DFT results

With SCAN, we obtain for Se_{Hf}⁰ in trigonal HfMoSe3Te [P3m1] (24-atom cell, from the pure elements) (remark: doubtful: it includes the strain energy of another functional's geometry) an E_f of 3.0 eV.
Calculations on monoclinic ordered Mg0.8Zn0.2O [C2/m] with revPBE+U yield a m_e* of 0.34 m_e.
Calculations on tetragonal FePt4Co3 [P-4m2] with SevenNet-l3i5 (machine-learned potential) yield a volume per atom of 13 Å³/atom.
Calculations on trigonal PtSeTe [P3m1] with DFT-PBE yield a lattice parameter along the a axis of 3.951 Å and a unit cell dimension c of 5.229 Å.
With DFT-PBEsol, we obtain for the wurtzite Si0.5Ge0.5 (10-10) surface (16.9 Å film, hydrogen-capped) a calculated E_g (direct) of 0.537 eV.
Calculations on a neutral Al vacancy (site 4 of 5) in WMoAl10 [P312] (36-atom cell) with DFT-PBE (remark: doubtful: the average over energy may be far from the value at the Fermi level itself, and can even change the other way) yield a DOS near E_F (about ±0.4 eV) of 0.291 states/eV per atom.
Calculations on V_{Sr}⁰ in cubic Sr4Bi3 [I-43d] (28-atom cell) with WC (remark: doubtful: the average over energy may be far from the value at the Fermi level itself, and can even change the other way) yield a DOS near E_F (about ±0.4 eV) of 0.685 states/eV per atom.
Calculations on the tetragonal Ba2SnPbO6 (100) surface [I4/m] (11.8 Å film) with PBE0@PBE yield an electron affinity of 5.5 eV.
With PET-OMat-S (machine-learned potential), we obtain for orthorhombic Fe3NiB2 [Fmm2] a lowest q = 0 optical phonon frequency ν_opt (minus sign if imaginary) of 91.70 cm^-1.
With DFT (LDA), we obtain for tetragonal SnCuO2 [P4mm] a ⟨v_F⟩ of 3.331 10⁵ m/s.
Calculations on a free-standing 2D crystal of Mo4Se3STe4 with DFT-PBEsol (remark: doubtful) yield an electron affinity of 4.3 eV.
Experimentally, the (110) surface of InSb (F-43m) has an electron affinity of 4.59 eV (single crystal, (110) face, photoelectric threshold minus gap). Calculations on the zincblende InSb (110) surface [F-43m] (11.5 Å film) with HSE03 yield an electron affinity of 3.8 eV.
With r2SCAN+rVV10, we obtain for the (010) surface of PtNiSi2 [Pmc21] (17.3 Å film) a work function φ of 4.8 eV.
Calculations on Ba3Mg2ZnB3O9F3 [R3] with rSCAN (remark: doubtful: it includes the strain energy of another functional's geometry) yield an energy of mixing ΔE_mix (reference states: BaZnBO3F and BaMgBO3F, both in space group P-6) of -1.570 meV per atom.
Calculations on rhombohedral NaLaOSe [R3m] with DFT-PBE yield a lowest q = 0 optical phonon frequency ν_opt (minus sign if imaginary) of 94.63 cm^-1.
Calculations on the (11-20) surface of LiPt [P-6m2] (5.5 Å film) with DFT-PBE yield a surface energy of 1.4 J/m^2.
When Zr2Si (I4/mcm) is measured, the volume is 19.39 Å³/atom (diffraction). Calculations on tetragonal Zr2Si [I4/mcm] with DFT-PBEsol yield a volume per atom of 19 Å³/atom.
With DFT-PBE, we obtain for monoclinic Ba2BiPbO6 [C2/m] a volume per atom of 17 Å³/atom.
With DFT-PBEsol, we obtain for the monoclinic NaHS (010) surface [P2_1/m] (9.0 Å film) an electron affinity of 2.3 eV.
Calculations on monoclinic Al3InP2Sb2 [Cm] with DFT-PBEsol (remark: doubtful: it includes the strain energy of another functional's geometry) yield a formation energy per atom of -0.3 eV atom⁻¹.
Calculations on cubic SrPbTiSnO6 [F-43m] with DFT-PBEsol (remark: doubtful: it includes the strain energy of another functional's geometry) yield an energy of mixing ΔE_mix (reference states: Pb2TiSnO6 and Sr2TiSnO6, both in space group Fm-3m) of -1.114 meV per atom.
With DFT (r2SCAN), we obtain for Cu_{Zr} in orthorhombic ordered Hf0.5Zr0.5O2 [Cmmm] (1 in 4) (remark: doubtful: the moment doesn't fit the electron count, so bands are partly filled on this k-mesh) a M_tot per cell of 2.259 Bohr magnetons and a largest on-site spin moment of 0.870 Bohr magnetons.
Calculations on trigonal InAl2P2As [P3m1] with DFT-PBEsol yield a lattice parameter along the a axis of 4.012 Å and a unit cell dimension c of 9.833 Å.
Calculations on monoclinic Y2Re4Si2BC [C2/m] with r2SCAN+rVV10 yield a DOS near E_F (about ±0.4 eV) of 0.440 states/eV per atom.
With DFT-PBEsol, we obtain for a neutral Co interstitial in fluorite-type CoSi2 [Fm-3m] (24-atom cell) a DOS near E_F (about ±0.4 eV) of 0.345 states/eV per atom.
Experiment gives KYS2 (R-3m) a band gap of 4.01 eV (doped, band edge in photoluminescence excitation). Calculations on the rhombohedral KYS2 (11-20) surface [R-3m] (6.1 Å film) with hybrid DFT (HSE06) yield a calculated band-gap energy of 2.8 eV.
With DFT-PBE, we obtain for the hexagonal GeTe (10-10) surface [P6_3/mmc] (18.4 Å film) (remark: doubtful: it includes the strain energy of another functional's geometry) a surface energy of 0.2 J/m^2.
Calculations on V_{S}⁰ in galena (PbS) [Fm-3m] (32-atom cell) with DFT-PBE yield a calculated energy of the lowest unoccupied state relative to the highest occupied state of 0.000 eV.
With DFT-PBE, we obtain for V_{Si}⁰ (9-fold site) in orthorhombic Ta5Si3 [Fmmm] (32-atom cell) an average nearest-neighbor outward relaxation at the defect site of -0.053 Å and a largest host-atom relaxation distance of 0.137 Å.
With DFT-PBEsol, we obtain for the monoclinic YNbO4 (001) surface [P2/c] (5.3 Å film) an electron affinity of 3.2 eV.
Calculations on the cubic Li2ZnGe (110) surface [F-43m] (6.5 Å film) with DFT (LDA) yield a DOS near E_F (about ±0.2 eV) of 0.343 states/eV per atom.
As measured, MnB2 (P6/mmm) has a = 3.007, c = 3.037 Å (AlB2 type). With DFT-PBEsol, we obtain for hexagonal MnB2 [P6/mmm] a lattice parameter along the a axis of 2.987 Å and a unit cell dimension c of 2.882 Å.